crystal	symmetry	case	measured	functional	remark	result
cubic sodium hexafluoroantimonate(V)	Fm-3m	-	volume 17.13 Å³/atom (diffraction)	DFT (LDA)	-	average volume per atom 17.3 Å^3/atom
orthorhombic lithium rhodate(IV)	Immm	-	-	DFT (r2SCAN)	-	D<sub>calc</sub> 5.248 g/cm³; mean nearest-neighbor separation 1.958 angstrom; lattice parameter a 3.009 angstrom; lattice constant b 3.902 angstrom; c-axis length 8.880 angstrom; mean bond length between the Rh site and its 6 nearest neighbours 1.999 angstrom
rhombohedral Ti-Mo-Co compound Ti<sub>3</sub>MoCo<sub>4</sub>	R-3m	-	-	DFT-PBEsol	-	mean density of states in a window of roughly ±0.2 eV centred on E<sub>F</sub> 1.060 states/eV per atom; DOS spin polarization near E<sub>F</sub> 5.57 %; largest on-site spin moment 1.179 μ_B
α-PbO2-type germanium oxide	Pbcn	-	-	MS1	-	average electron effective mass 0.22 m_0
RbNiO6I	P312	at 6 GPa	-	DFT (r2SCAN)	doubtful: two programs disagree under PBEsol	imaginary part of the refractive index at 589 nm 0.577; 193 nm refractive index 1.373; imaginary part of the refractive index at 193 nm 0.655
orthorhombic Gd-Ni-In compound GdNi<sub>3</sub>In<sub>6</sub>	Pmmn	-	-	PBE+U	-	calculated band gap on the k-point mesh, which may exceed the true gap (0 if below 0.1 eV) 0.00 eV
orthorhombic hafnium titanium nickel germanide (Hf<sub>2</sub>TiNi<sub>4</sub>Ge<sub>4</sub>)	Immm	ε_[010] = +0.8%, uniaxial	-	DFT (r2SCAN)	-	mean density of states in a window of roughly ±0.4 eV centred on E<sub>F</sub> 0.409 states/eV per atom; E<sub>strained</sub> − E<sub>unstrained</sub> 0.560 meV atom⁻¹; stress along the uniaxial loading direction (positive for tension) 1.637 GPa
triclinic C<sub>3</sub>S<sub>8</sub>	P-1	under 3 GPa pressure	-	r2SCAN+D3(BJ)	-	calculated electronic band gap 1.23 eV
orthorhombic PbHg<sub>3</sub>S<sub>2</sub>Se<sub>2</sub>	Pmm2	ordered, space group Amm2	-	rev-vdW-DF2	doubtful: it includes the strain energy of another functional's geometry	ΔE relative to the Fmm2 configuration 8.517 meV atom⁻¹
monoclinic HfPt<sub>2</sub>Se<sub>4</sub>Te<sub>2</sub>	Cm	(001)-plane biaxial strain: -2%	-	r2SCAN+D3(BJ)	-	lattice parameter a 18.71 angstrom; lattice constant b 3.728 angstrom; c-axis length 6.187 angstrom; D<sub>calc</sub> 8.772 g/cm³; mean nearest-neighbor separation 2.567 angstrom; shortest Te–X distance (X in the first shell) 2.614 angstrom
trigonal LaYSn<sub>2</sub>Sb<sub>2</sub>O<sub>12</sub>	P31m	(0001)-plane biaxial strain: +2.25%	-	r2SCAN0	-	calculated electronic band gap 4.22 eV
Cs2ScI5	P4/mmm	+0.75% uniaxial strain along [001]	-	optB86b-vdW	doubtful	average electron effective mass 3.08 m_0
trigonal Mg<sub>2</sub>Zn<sub>6</sub>S<sub>5</sub>Se<sub>3</sub>	P3m1	-	-	DFT-PBEsol	-	average electron effective mass 0.16 m_0
tetradymite-type Sb<sub>2</sub>SeTe<sub>2</sub>	-	under biaxial strain of -3% in the (11-20) plane, other dimensions fixed	unstrained Sb2SeTe2 (R-3m): band gap 0.34 eV (296 K, optical transmission)	SCAN+rVV10	-	calculated electronic band gap 0.00 eV
orthorhombic Ni-Pt-Ga compound Ni<sub>3</sub>Pt<sub>2</sub>Ga	Cmmm	with the lattice vectors of Ni<sub>3</sub>Cu<sub>2</sub>Ga	-	DFT (r2SCAN)	-	mean nearest-neighbor separation 2.439 angstrom; mean bond length between the Pt site and its 12 nearest neighbours 2.526 angstrom
hexagonal Ti-Ta compound Ti<sub>5</sub>Ta	P-62m	ε_[0001] = +1.2%, uniaxial	-	hybrid DFT (HSE06)	-	calculated electronic band gap 0.00 eV
hexagonal tantalum niobium boride (TaNbB<sub>4</sub>)	P6/mmm	-	-	PBEsol+DMFT	-	largest paramagnetic-state d-shell local moment at long times 0.095 μ_B; largest instantaneous d-shell magnetic moment 1.679 μ_B; quasi-particle mass in units of the bare band mass 1.040
rhombohedral La-Cu-Ag-Ga compound La<sub>4</sub>CuAg<sub>2</sub>Ga	R-3m	-	-	DFT-PBEsol	-	mean density of states in a window of roughly ±0.2 eV centred on E<sub>F</sub> 1.026 states/eV per atom
tetragonal copper tin germanide (Cu<sub>8</sub>SnGe)	P422	ε_[110] = +0.5%, uniaxial	-	PET-OMat-S (machine-learned potential)	-	average volume per atom 14.5 Å^3/atom
In2Ga3As2Bi3	Imm2	-	-	r2SCAN+rVV10	-	calculated electronic band gap 0.00 eV
tetragonal strontium rhodium cobalt nitride (Sr<sub>2</sub>RhCoN)	P4/mmm	-	-	DFT-PBEsol	-	θ<sub>D</sub> from the mean sound velocity 304.4 K
orthorhombic Ti-Mo-Al compound Ti<sub>6</sub>MoAl<sub>5</sub>	Cmmm	-	-	vdW-DF-cx	-	mean density of states in a window of roughly ±0.4 eV centred on E<sub>F</sub> 0.925 states/eV per atom
tetragonal magnesium gold phosphide (MgAu<sub>5</sub>P)	P4/mmm	-	-	WC	-	calculated electronic band gap 0.00 eV
tetragonal Nb-Fe-Au compound Nb<sub>3</sub>Fe<sub>2</sub>Au	P4/mmm	-	-	DFT (r2SCAN)	-	magnetization M 0.37 μB/atom
orthorhombic Ta-Ni-Pd compound Ta<sub>2</sub>Ni<sub>5</sub>Pd<sub>5</sub>	Pmmm	ε_[010] = -2%, uniaxial	-	DFT (r2SCAN)	-	average volume per atom 13.4 Å^3/atom
orthorhombic Pb<sub>3</sub>HgSe<sub>2</sub>Te<sub>2</sub>	Amm2	-	-	DFT (LDA)	doubtful: it includes the strain energy of another functional's geometry	formation enthalpy -0.30 eV atom⁻¹
orthorhombic Al<sub>2</sub>BiSbO<sub>8</sub>	Immm	-	-	MS1	-	m<sub>h</sub>* (harmonic average over directions) 1.361 m_0
hexagonal strontium copper antimonide (SrCuSb)	P6<sub>3</sub>/mmc	-	-	WC	-	mean density of states in a window of roughly ±0.2 eV centred on E<sub>F</sub> 0.161 states/eV per atom
orthorhombic Ga<sub>4</sub>AlAs<sub>3</sub>Sb<sub>2</sub>	Imm2	-	-	MACE-MPA-0 (machine-learned potential)	-	average volume per atom 25.9 Å^3/atom
Sr3TiSnO7	I4mm	-	-	HSEsol	-	average electron effective mass 0.63 m_0
Al5NAs2Sb2	Cm	at 2 GPa	-	DFT (r2SCAN)	-	mean density of states in a window of roughly ±0.2 eV centred on E<sub>F</sub> 0.066 states/eV per atom
trigonal CdHgSTe	P3m1	(11-20)-plane biaxial strain: +1%	-	DFT (r2SCAN)	without LO-TO splitting	maximum zone-center phonon frequency (no LO-TO splitting) 231 1/cm